compound; symmetry; system; functional; remark; result; experiment
Al; -; +1.12% shear, axes [001] and [110]; DFT-PBEsol; -; "dimensionless electron–phonon coupling λ_el-ph 0.416; electron mean free path at 300 K 22.53 nm"; unstrained Al (Fm-3m): electron–phonon coupling constant 0.38 (by McMillan's formula, inverted McMillan formula from Tc and the Debye temperature)
Co5PtCu6; P-62m; -; EAM (force field); -; "isotropic shear modulus μ (Hill approximation) 57.69 GPa; VRH-averaged elastic modulus E 154.2 GPa; maximum zone-centre phonon frequency ω_max of the modelled cell 285.1 1/cm; alloy formation enthalpy from the P63/mmc parent compounds CoCu and PtCu -20.43 meV per atom; Poisson's ratio (Hill) 0.336; speed of sound (longitudinal, polycrystalline) 4.746 km/s"; -
Mg3TaPd4; P4/mmm; -; mBEEF; -; density of states within about 0.2 eV of the Fermi energy 0.418 states/eV per atom; -
Ba2NiN2; Fmmm; -; DFT (LDA); -; magnetic moment per atom 0.0 Bohr magnetons per atom; -
Na2SCl4IBr; I4; -; DFT-PBEsol; doubtful: the cell is unstable against strain in DFT; "elastic tensor component C11 21.57 GPa; elastic tensor component C12 10.03 GPa; elastic tensor component C13 1.19 GPa; elastic tensor component C33 36.59 GPa; elastic tensor component C44 -15.95 GPa"; -
TaNb2C2; R-3m; -; MACE-MPA-0 (machine-learned potential); -; "elastic tensor component C44 106.3 GPa; Poisson's ratio (Hill) 0.310; speed of sound (longitudinal, polycrystalline) 6.857 km/s; v_t (polycrystal) 3.601 km/s; Debye temperature (elastic) 512.1 K"; -
FeAl; Imma; under 2 GPa pressure; PET-OMat-S (machine-learned potential); "doubtful: it relaxed to a cell whose proportions differ from the given one's by over 8%; without LO-TO splitting"; highest phonon wavenumber at q = 0 (without LO–TO splitting) 380 1/cm; -
BaRhIrSn2; I-4m2; -; DFT-PBEsol; -; E_f -0.5 eV per atom; -
SmAs2O4Br; P4/mmm; -; HISS; -; calculated bandgap 0.0 eV; -
Y2CoAl3; Cm; -; DFT-HSE06; -; calculated bandgap 0.0 eV; -
MgYNO; P4/mmm; -; r²SCANh; -; calculated bandgap 2.2 eV; -
BaSrAg2PAs; Imm2; -; DFT-PBEsol; -; volume 25 Å^3/atom; -
Si-III; -; under 8 GPa pressure; PET-OMAD-S (machine-learned potential); -; volume 17 Å^3/atom; Si (Ia-3) at ambient pressure: volume 18.26 Å³/atom (diffraction)
KSrMg4; F-43m; -; DFT-r2SCAN; without LO-TO splitting; highest phonon wavenumber at q = 0 (without LO–TO splitting) 222 1/cm; -
Sr2Ca3Bi2O2; P-4m2; -; DFT-r2SCAN; -; volume 26 Å^3/atom; -
Mg4Si3GeN8; P1; ε_[010] = +1.2%, uniaxial; PET-OMAD-S+D3(BJ) (machine-learned potential); -; "strain energy 1.059 meV per atom; uniaxial tensile stress (negative in compression) 2.669 GPa"; -
Ca2ZnAl6; C2/m; -; DFT-HSE06; -; calculated bandgap 0.0 eV; -
Ta3Ag2Au; C2/m; -; DFT-r2SCAN; -; volume 17 Å^3/atom; -
ZrS2; R-3m; +2% equibiaxial strain in (0001); HSE06+D3(BJ); -; calculated E_g (direct) 2.255 eV; -
Ti4InAl; P-6m2; -; LAK; -; E_f -0.2 eV per atom; -
CaSe; R3m; -; DFT-r2SCAN; without LO-TO splitting; highest phonon wavenumber at q = 0 (without LO–TO splitting) 270 1/cm; CaSe (Fm-3m): highest zone-centre phonon 168 cm⁻¹ (single crystal, infrared reflection)
NaLaVO4; P4/nmm; -2.25% [001] uniaxial strain, lateral dimensions fixed; SevenNet-0 (machine-learned potential); "not the ground state; without LO-TO splitting"; highest phonon wavenumber at q = 0 (without LO–TO splitting) 890 1/cm; -
PtTe2; P-3m1; -; HSEsol; without LO-TO splitting; highest phonon wavenumber at q = 0 (without LO–TO splitting) 181 1/cm; -
TmBi2O4Br; P4/mmm; +1.5% biaxial strain in the (001) plane; DFT-r2SCAN; -; "density of states within about 0.2 eV of the Fermi energy 0.656 states/eV per atom; spin polarization ratio near the Fermi energy -100 %; maximum local spin moment 1.919 μ_B; strain energy 5.795 meV per atom; mean in-plane stress σ_∥ (positive = tensile) 3.489 GPa"; -
Bi2ZrO5; Cmc21; -; AM05; doubtful; average electron effective mass 0.50 mₑ; -
AgAuS; P21/m; -; rVV10; -; Debye temperature (elastic) 132.8 K; -
Hf3ZrCN3; Pm-3m; -0.8% equibiaxial strain in (110); vdW-DF-cx; -; density of states within about 0.2 eV of the Fermi energy 0.276 states/eV per atom; -
BaHgS2; R-3m; -; rMS-RPBEl; -; average electron effective mass 0.46 mₑ; -
ZrHfN2; P-6m2; -; BLYP; doubtful: it includes the strain energy of another functional's geometry; E_f -1.8 eV per atom; -
CdHgZn2S4; I-42m; -; DD-r²SCANH; -; calculated bandgap 2.4 eV; -
LaLuO3; R-3; -; DFT-r2SCAN; without LO-TO splitting; highest phonon wavenumber at q = 0 (without LO–TO splitting) 571 1/cm; -
wurtzite CdSe; -; -1% equibiaxial strain in (10-10); PET-OMat-S (machine-learned potential); -; "strain energy 1.256 meV per atom; mean in-plane stress σ_∥ (positive = tensile) -0.678 GPa"; -